At the vdW-DF level, a two-dimensional crystal of Bi2Se3 shows a CBM depth below vacuum of 5.22 eV.
At the GGA-PBE level, ZrSiC2 (P3m1) (+1% equibiaxial strain in (0001)) shows an E_strained − E_unstrained of 2.381 meV per atom and an average of the two in-plane principal stresses (tension taken as positive) of 2.900 GPa.
According to MS2, ordered Si0.5Ge0.5 (P3m1) has a cell volume per atom of 21.4 Å3/atom.
According to MACE-MPA-0 (machine-learned potential), Sn3Cu2AuNi6 (P-3m1) (+2% equibiaxial strain in (0001)) has a cell volume per atom of 14.2 Å3/atom.
At the PET-OMat-S (machine-learned potential) level, MgTa2O6 (P42/mnm) shows a cell volume per atom of 11.7 Å3/atom. In the lab, it shows a volume of 11.38 Å³/atom (diffraction).
At the GW (G₀W₀@PBE) level, Mg2Pb (Fm-3m) (at 2 GPa) shows a computed min. direct gap of 1.002 eV.
According to GGA-PBE, ζ-Mn2N (Pbcn) has a D(E) averaged from about 0.4 eV below to about 0.4 eV above E_F of 0.771 states/eV per atom, a spin polarization P close to the Fermi level of 4.40 % and a largest on-site spin moment of 1.872 Bohr magnetons. When Mn2N (Pbcn) is measured, the ordered moment is 1.6 μB (orthorhombic, for Mn, 120 K).
At the optB88-vdW level, 2H-WSe2 (+1.2% equibiaxial strain in (0001)) shows a cell volume per atom of 21.8 Å3/atom. As measured, unstrained WSe2 (P63/mmc) has a volume of 20.15 Å³/atom (diffraction).
At the revPBE level, PbSnSbBi (R3m) shows a computed bandgap of 0.00 eV.
According to HSE, B6Al2P7As (P3m1) has a computed bandgap of 0.00 eV.
According to PET-OMat-S (machine-learned potential), ScAgSSe (Cc) (remark: without LO-TO splitting) has a top zone-centre optical mode of 335 cm-1.
According to rSCAN, ordered Zr0.125Ti0.875Si (Pmmm) has a D(E) averaged from about 0.4 eV below to about 0.4 eV above E_F of 0.508 states/eV per atom.
According to GGA-PBE, hcp Tc (10 GPa) has a cell volume per atom of 14.0 Å3/atom. Measurements on Tc (P63/mmc) at ambient pressure find a volume of 14.30 Å³/atom (diffraction).
According to GGA-PBEsol, Zn5MgO6 (P3m1) (+1% equibiaxial strain in (0001)) has a cell volume per atom of 12.0 Å3/atom.
At the GLLB-SC level, Al3B4N7 (Cm) (8 GPa) shows a computed min. direct gap of 5.232 eV.
According to r²SCAN, ZrHf2GeO8 (P2) has a mean distance between the germanium site and the 6 closest atoms of 1.927 Å.
According to GGA-PBE, MgSrH4 (Cmc21) (2 GPa) has a cell length a of 3.931 Å, a length of lattice vector b of 13.27 Å, a cell parameter along the c axis of 5.498 Å, a calculated density of 2.687 g/cm3 and a nearest-neighbor distance averaged over all atoms of 1.984 Å. Experimentally, MgSrH4 (Cmc21) has a = 3.966, b = 13.685, c = 5.575 Å (295 K, neutron powder diffraction, on the paper's own axes).
According to LDA, GaBi2ScO6 (R-3) (-3% biaxial (0001) strain at constant perpendicular cell length) has a reciprocal of the direction-averaged inverse hole effective mass of 1.403 m_e.
At the GGA-PBEsol level, CuNiCo (Cm) (uniaxial [010] strain of -3%, laterally clamped) shows a D(E) averaged from about 0.2 eV below to about 0.2 eV above E_F of 1.067 states/eV per atom, a spin polarization P close to the Fermi level of -68.52 %, a largest on-site spin moment of 1.603 Bohr magnetons and a uniaxial tensile stress (negative in compression) of -11.86 GPa.
At the r²SCAN+rVV10 level, Ca3ZrSn2O9 (Cmmm) (remark: doubtful) shows a reciprocal of the direction-averaged inverse hole effective mass of 1.199 m_e.
According to r²SCAN+rVV10, GeSi6C7 (R3m) has a D(E) averaged from about 0.4 eV below to about 0.4 eV above E_F of 0.191 states/eV per atom.
At the PBE0 level, SnTiSr2O6 (Fm-3m) shows a computed min. direct gap of 5.579 eV.
According to PBE0, AlN (F-43m) (+1.6% uniaxial deformation along [111]) has a computed bandgap of 5.21 eV. Measurements on unstrained AlN (zincblende, F-43m) find a band gap of 5.4 eV (298 K).
According to GGA-PBE, AlScYN3 (Cm) (remark: doubtful: it includes the strain energy of another functional's geometry) has an enthalpy of formation of -1.46 eV per atom.
At the GGA-PBE level, TiCrCN (Pmmm) (+2.4% equibiaxial strain in (001)) shows a cell length a of 3.047 Å, a length of lattice vector b of 3.105 Å, a cell parameter along the c axis of 4.139 Å, a calculated density of 5.337 g/cm3, a nearest-neighbor distance averaged over all atoms of 2.070 Å and a shortest center-to-vertex distance in the C coordination polyhedron of 2.070 Å.
According to MACE-MPA-0 (machine-learned potential), ZrGeSi2O8 (P3m1) has a cell volume per atom of 21.5 Å3/atom.
At the Stillinger-Weber (force field) level, ordered Hg0.5Zn0.5S (P63mc) (using the HgZnSe2 cell parameters) shows a VRH shear modulus G of 28.88 GPa, a Young's modulus (Voigt–Reuss–Hill average) of 73.56 GPa, a C11 of 96.66 GPa, a C12 of 37.16 GPa, a C13 of 30.42 GPa and a C33 of 97.84 GPa.
According to optB88-vdW, Ge3Sb2Se3Te3 (C2/m) has a D(E) averaged from about 0.4 eV below to about 0.4 eV above E_F of 0.261 states/eV per atom.
According to PET-MAD-S 1.6 (machine-learned potential), La2Pd2Bi (P4/mbm) has a C44 of 21.71 GPa, a Poisson's ratio (Voigt–Reuss–Hill average) of 0.328, a longitudinal wave velocity of the polycrystalline aggregate of 3.251 km/s, an isotropic aggregate V_S of 1.646 km/s and a Debye temperature from elastic constants of 186.5 K.
At the GGA-PBE level, GaInNAs (Pm) (-1% uniaxial deformation along [010]) shows a D(E) averaged from about 0.2 eV below to about 0.2 eV above E_F of 0.115 states/eV per atom.
At the rVV10 level, Ga2NCl (P-6m2) shows a cell volume per atom of 20.6 Å3/atom.
At the GGA-PBE level, ZrAgKS3 (Cmcm) shows an enthalpy of formation of -1.15 eV per atom.